With HSE06+D3, we obtain for C<sub>6</sub>H<sub>16</sub>O<sub>14</sub> [P-1] (at 1 GPa) an a of 6.047 Å, a b-axis lattice constant of 6.827 Å, a lattice constant c of 7.154 Å, a ρ of 2.060 g/cm^3, a mean nearest-neighbour distance of 1.049 Å and a d<sub>min</sub>(H–first shell) of 0.972 Å.
In the lab, CaCu2O3 (orthorhombic buckled two-leg ladder, Pmmn) shows a = 9.949 Å (10 K, Pmmn setting, neutron powder diffraction, on the paper's own axes). With DFT-r2SCAN, we obtain for CaCu2O3 [Pmmn] (-3% uniaxial strain along [100]) an a of 3.952 Å, a ρ of 4.941 g/cm^3, a mean nearest-neighbour distance of 1.943 Å, a d<sub>min</sub>(Cu–first shell) of 1.870 Å, a maximum first-shell bond length around copper of 1.978 Å and an average strain perpendicular to the loading direction of 1.023 %.
With DFT-r2SCAN, we obtain for Ta4Mo [R-3m] an a of 4.613 Å, a lattice constant c of 14.22 Å, a ρ of 15.58 g/cm^3 and a mean nearest-neighbour distance of 2.779 Å.
Calculations on Hf<sub>4</sub>N<sub>4</sub>W [I4/m] with DFT-r2SCAN yield an a of 6.974 Å, a lattice constant c of 4.510 Å, a ρ of 14.44 g/cm^3, a mean nearest-neighbour distance of 2.190 Å, a d<sub>min</sub>(W–first shell) of 2.229 Å and a maximum first-shell bond length around tungsten of 2.229 Å.
Calculations on Sn5S6Te4 [P3m1] with r²SCAN+D3(BJ) yield an a of 3.830 Å, a lattice constant c of 31.35 Å, a ρ of 5.403 g/cm^3, a mean nearest-neighbour distance of 2.696 Å, a d<sub>min</sub>(Te–first shell) of 2.882 Å and a maximum first-shell bond length around tellurium of 2.893 Å.
Calculations on AlBaGa<sub>2</sub>Zn [I-4m2] with DFT-r2SCAN yield an a of 4.452 Å, a lattice constant c of 11.15 Å, a ρ of 5.549 g/cm^3 and a mean nearest-neighbour distance of 2.809 Å.
In the lab, IrF3 (R-3c) shows a = 4.93, c = 13.83 Å (VF3 type). With DFT-PBEsol, we obtain for IrF3 [R-3c] an a of 4.939 Å, a lattice constant c of 13.74 Å, a ρ of 8.556 g/cm^3 and a mean nearest-neighbour distance of 2.007 Å.
With DFT-PBEsol, we obtain for Mn<sub>3</sub>PdPt<sub>2</sub> [P3m1] (ferromagnetic) an a of 2.742 Å, a lattice constant c of 12.73 Å, a ρ of 13.25 g/cm^3 and a mean nearest-neighbour distance of 2.580 Å.
Calculations on C<sub>2</sub>S<sub>5</sub>SeTl<sub>4</sub> [C2] with DFT-r2SCAN yield an a of 11.04 Å, a b-axis lattice constant of 6.828 Å, a lattice constant c of 9.412 Å, a ρ of 5.739 g/cm^3, a mean nearest-neighbour distance of 2.191 Å and a β (conventional cell) of 118.2 °.
With r²SCAN+rVV10, we obtain for TiSnS2Se2 [C2/m] an a of 13.56 Å, a b-axis lattice constant of 3.588 Å, a lattice constant c of 6.375 Å, a ρ of 4.709 g/cm^3, a mean nearest-neighbour distance of 2.514 Å and a β (conventional cell) of 117.9 °.
As measured, Se (rhombohedral Se6 (cyclohexaselenium), R-3) at ambient pressure has a = 11.362, c = 4.429 Å (293 K, X-ray diffraction). As measured, Se (rhombohedral Se6, R-3) at ambient pressure has a density of 4.71 g/cm³. Calculations on Se [R-3] (at 1.5 GPa) with HSE06+D3 yield an a of 11.07 Å, a lattice constant c of 4.395 Å, a ρ of 5.061 g/cm^3 and a mean nearest-neighbour distance of 2.347 Å.
With DFT-r2SCAN, we obtain for Al<sub>4</sub>Co<sub>2</sub>CuRu [I4/mmm] ((001)-plane biaxial strain: -0.75%) an a of 3.916 Å, a lattice constant c of 12.62 Å, a ρ of 6.700 g/cm^3, a mean nearest-neighbour distance of 2.450 Å, a d<sub>min</sub>(Co–first shell) of 2.404 Å and a maximum first-shell bond length around cobalt of 2.485 Å.
Calculations on PPbPd<sub>5</sub> [P4/mmm] with DFT-r2SCAN yield an a of 3.977 Å, a lattice constant c of 7.162 Å, a ρ of 11.29 g/cm^3 and a mean nearest-neighbour distance of 2.537 Å.
Calculations on Ge<sub>6</sub>Se<sub>5</sub>Te [C2/m] (+3% axial strain in the [100] direction) with DFT-r2SCAN yield an a of 13.70 Å.
With DFT-PBEsol, we obtain for Co<sub>2</sub>NiPt [Pmma] (at 8 GPa) an a of 3.589 Å, a b-axis lattice constant of 3.536 Å, a lattice constant c of 7.125 Å, a ρ of 13.65 g/cm^3, a mean nearest-neighbour distance of 2.447 Å and a d<sub>min</sub>(Ni–first shell) of 2.508 Å.
Calculations on CdMg<sub>4</sub>S<sub>6</sub>Zn [P2/m] (at 2 GPa) with DFT-HSE06 yield an a of 6.359 Å, a b-axis lattice constant of 3.667 Å, a lattice constant c of 8.969 Å, a ρ of 3.711 g/cm^3, a mean nearest-neighbour distance of 2.573 Å and a d<sub>min</sub>(Mg–first shell) of 2.554 Å.
Calculations on Co3Ni3GeSi5 [Pmm2] (-0.5% biaxial strain in the (001) plane) with DFT-PBEsol yield an a of 2.849 Å, a b-axis lattice constant of 3.331 Å, a lattice constant c of 14.24 Å, a ρ of 6.953 g/cm^3, a mean nearest-neighbour distance of 2.332 Å and a d<sub>min</sub>(Ge–first shell) of 2.344 Å.
With DFT-r2SCAN, we obtain for RbRuS<sub>2</sub> [C2/c] (at 1.5 GPa) an a of 7.031 Å, a b-axis lattice constant of 11.23 Å, a lattice constant c of 5.449 Å, a ρ of 4.202 g/cm^3 and a mean nearest-neighbour distance of 2.514 Å.
Calculations on Ba<sub>3</sub>CaO<sub>8</sub>Rh<sub>2</sub> [P-3m1] with DFT-r2SCAN yield an a of 5.826 Å, a lattice constant c of 7.852 Å, a ρ of 5.654 g/cm^3 and a mean nearest-neighbour distance of 2.091 Å.
Experimentally, C18H16N2O4 (P-1) has a = 5.741, b = 8.219, c = 8.838 Å (single crystal, 293 K, single-crystal X-ray diffraction, on the paper's own axes). With r²SCAN+D3(BJ), we obtain for C18H16N2O4 [P-1] an a of 5.737 Å, a b-axis lattice constant of 7.811 Å, a lattice constant c of 8.695 Å, a ρ of 1.457 g/cm^3, a mean nearest-neighbour distance of 1.122 Å and a d<sub>min</sub>(H–first shell) of 1.048 Å.
With DFT-r2SCAN, we obtain for CoHf<sub>3</sub>Ni<sub>2</sub>Si<sub>3</sub> [P3m1] an a of 3.938 Å, a lattice constant c of 10.80 Å, a ρ of 9.109 g/cm^3 and a mean nearest-neighbour distance of 2.435 Å.
Calculations on C<sub>14</sub>H<sub>14</sub>B<sub>2</sub>N<sub>2</sub>O<sub>12</sub>Pt [P-1] (at 6 GPa) with r²SCAN+D3(BJ) yield an a of 3.217 Å, a b-axis lattice constant of 9.625 Å, a ρ of 2.853 g/cm^3, a mean nearest-neighbour distance of 1.146 Å, a d<sub>min</sub>(C–first shell) of 1.073 Å and a maximum first-shell bond length around carbon of 1.566 Å.
With DFT-PBEsol, we obtain for Al<sub>3</sub>Mn<sub>2</sub>Ru [P4/mmm] an a of 2.933 Å, a lattice constant c of 8.942 Å, a ρ of 6.302 g/cm^3 and a mean nearest-neighbour distance of 2.537 Å.
Calculations on C<sub>6</sub>H<sub>16</sub>CoN<sub>10</sub>O<sub>8</sub> [P-1] ((001)-plane biaxial strain: +2.4%) with HSE06+D3 yield an a of 6.206 Å, a b-axis lattice constant of 6.610 Å, a lattice constant c of 9.337 Å, a ρ of 1.902 g/cm^3, a mean nearest-neighbour distance of 1.148 Å and a d<sub>min</sub>(O–first shell) of 0.973 Å.
Calculations on Co<sub>8</sub>MoNb<sub>2</sub>Ta [P3m1] (at 2.5 GPa) with DFT-PBEsol yield an a of 4.669 Å, a lattice constant c of 7.605 Å, a ρ of 10.80 g/cm^3, a mean nearest-neighbour distance of 2.448 Å, a d<sub>min</sub>(Mo–first shell) of 2.729 Å and a maximum first-shell bond length around molybdenum of 2.848 Å.
With DFT-PBEsol, we obtain for Ag<sub>2</sub>GeNiSe<sub>4</sub> [I-4] (ferromagnetic) an a of 5.761 Å, a lattice constant c of 11.07 Å, a ρ of 5.990 g/cm^3 and a mean nearest-neighbour distance of 2.375 Å.
With DFT-HSE06, we obtain for Sn5SSe3Te [I4mm] (-1% uniaxial strain along [001]) an a of 4.279 Å, a lattice constant c of 30.38 Å, a ρ of 5.911 g/cm^3, a mean nearest-neighbour distance of 2.825 Å, a d<sub>min</sub>(Te–first shell) of 3.032 Å and a maximum first-shell bond length around tellurium of 3.277 Å.
When unstrained PbTe (altaite, Fm-3m) is measured, the density is 8.16 g/cm³ (293 K). With DFT-HSE06, we obtain for PbTe [P6<sub>3</sub>/mmc] (+1% axial strain in the [0001] direction) an a of 4.512 Å, a lattice constant c of 7.992 Å, a ρ of 7.891 g/cm^3, a mean nearest-neighbour distance of 3.283 Å, a d<sub>min</sub>(Te–first shell) of 3.283 Å and a maximum first-shell bond length around tellurium of 3.283 Å.
Calculations on C<sub>13</sub>H<sub>17</sub>Cl<sub>2</sub>N<sub>5</sub>O<sub>2</sub>Pt [P-1] with rVV10 yield an a of 6.697 Å, a b-axis lattice constant of 11.54 Å, a lattice constant c of 12.07 Å, a ρ of 2.149 g/cm^3 and a mean nearest-neighbour distance of 1.203 Å.
Calculations on Re<sub>3</sub>Ru [Imm2] (-3.6% axial strain in the [001] direction) with DFT-r2SCAN yield an a of 2.780 Å, a b-axis lattice constant of 8.850 Å, a lattice constant c of 4.610 Å, a ρ of 19.32 g/cm^3, a mean nearest-neighbour distance of 2.685 Å and a d<sub>min</sub>(Re–first shell) of 2.678 Å.
With DFT-r2SCAN, we obtain for Nb<sub>11</sub>Ti [Immm] (at 8 GPa) an a of 4.609 Å, a b-axis lattice constant of 9.177 Å, a lattice constant c of 9.725 Å, a ρ of 8.638 g/cm^3, a mean nearest-neighbour distance of 2.788 Å and a d<sub>min</sub>(Ti–first shell) of 2.818 Å.
Calculations on O<sub>6</sub>Pd<sub>2</sub>Zr [P-31m] with DFT-HSE06 yield an a of 5.060 Å, a lattice constant c of 4.529 Å, a ρ of 6.614 g/cm^3 and a mean nearest-neighbour distance of 1.989 Å.